Benchmark for Ta4Ni2C (Fd-3m)

Lattice constant a. Calculations give 11.68 Å with PBE. Measurements give 11.61 Å (powder).